Simulation summary

| compound | space group | case | method | remark | result | observed |
|---|---|---|---|---|---|---|
| SnMoSeTe3 | P-6m2 | - | DFT-LDA | - | density of states within about 0.4 eV of the Fermi level 0.356 states/eV per atom | - |
| C20H16Br2 | P-1, #2 | biaxial ε_∥ = -1.5%, (001) plane | HISS | - | theoretical band gap 4.52 eV | - |
| CBr2S4 | Pna2_1, #33 | - | r2SCAN0 | - | theoretical smallest direct gap 3.802 eV | - |
| MgGa2HfN4 (magnesium gallium hafnium nitride) | P2/m, #10 | - | r²SCAN | - | density 8.093 g/cm³; mean distance to the nearest neighbour 2.111 Å; lattice constant a 5.225 Å; lattice constant b 3.120 Å; lattice constant c 5.276 Å; β of the conventional cell 108.2 ° | - |
| Ti4GaSn | P-6m2 | -0.5% biaxial strain in the (0001) plane | PET-MAD-S 1.6 (machine-learned potential) | - | energy relative to the unstrained cell 0.826 meV/atom; mean in-plane stress, positive in tension -1.569 GPa | - |
| 1T-TiS2 | P-3m1 | - | DFT-LDA | - | volume 17.2 Å³/atom | volume = 18.96 Å³/atom (diffraction) |
| C4H9N | P2_1/c, #14 | under +4.5% shear between [100] and [010] | HSE06+D3 | doubtful: the cell may not be fully relaxed | theoretical smallest direct gap 5.613 eV; hole mass (harmonic mean over directions) 3.334 m_e | - |
| Sn9Si2C | P3m1, #156 | - | MACE-MPA-0 (machine-learned potential) | - | lowest optical phonon at the zone centre (negative if imaginary) 22.05 cm⁻¹ | - |
| SrLu2HfO6 | R-3 | on the lattice of SrLa2HfO6 | HSE | - | mean distance to the nearest neighbour 2.187 Å; mean distance from the Lu site to its 6 nearest neighbours 2.307 Å | - |
| Pu2O2S | P-3m1, #164 | uniaxial strain ε = +2.4% along [0001] | MACE-MPA-0 (machine-learned potential) | without LO-TO splitting | highest zone-center phonon 344 cm-1 | - |
| V2S5 | Pmmn | - | rev-vdW-DF2 | - | median energy of the optical transitions 2.084 eV | - |
| Nb6FeSb2 (niobium iron antimonide) | P-62m, #189 | - | HSE | - | volume 17.9 Å³/atom | - |
| PbHgS2 | P3m1 | - | SCAN | - | volume 26.5 Å³/atom | - |
| AgCu3Ga3 | I4mm | on the lattice of AgCu3Al3 | r²SCAN | - | mean distance to the nearest neighbour 2.574 Å; mean distance from the Ga site to its first shell of neighbours 2.768 Å | - |
| Sn8GaN4 (tin gallium nitride) | I4/m, #87 | - | r²SCAN | - | volume 20.5 Å³/atom | - |
| intermetallic TaV7 | I4/mmm, #139 | - | r²SCAN | - | lattice constant a 4.276 Å; lattice constant c 12.16 Å; density 8.028 g/cm³; mean distance to the nearest neighbour 2.598 Å; shortest distance from Ta to its first shell of neighbours 2.660 Å; longest distance from Ta to its first shell of neighbours 2.660 Å | - |
| Mg2ZnBN3 | P63/mmc | - | GGA-PBEsol | - | hole mass (harmonic mean over directions) 0.436 m_e; shear modulus (Hill average) 39.53 GPa; Young's modulus (Hill average) 106.6 GPa; elastic constant C11 185.8 GPa; elastic constant C12 96.62 GPa | - |
| antifluorite Rb2O | - | at p = 1 GPa | DFT-LDA | - | theoretical smallest direct gap 2.072 eV | - |
| Mn3MoO6 | R-3 | - | r2SCAN+rVV10 | - | largest spin moment on one atom 4.400 μB; median energy of the optical transitions 0.957 eV | - |
| ordered Mg0.25Cd0.75S0.25Se0.75 | P3m1, #156 | biaxial ε_∥ = -4.5%, (0001) plane | SevenNet-0 (machine-learned potential) | - | volume 26.8 Å³/atom | - |
| intermetallic Ir2NiCuAl4 | Amm2, #38 | - | r2SCAN+rVV10 | - | density of states within about 0.2 eV of the Fermi level 0.287 states/eV per atom | - |
| Cd2Be3Te5 (cadmium beryllium telluride) | I-4m2, #119 | - | MS0 | - | hole mass (harmonic mean over directions) 0.295 m_e | - |
| Ti3Te (titanium telluride) | Pm-3n, #223 | - | HSE | - | formation energy -0.37 eV/atom | - |
| BF2 | P2_1/c, #14 | - | rev-vdW-DF2 | - | volume 13.0 Å³/atom | volume = 14.07 Å³/atom (diffraction) |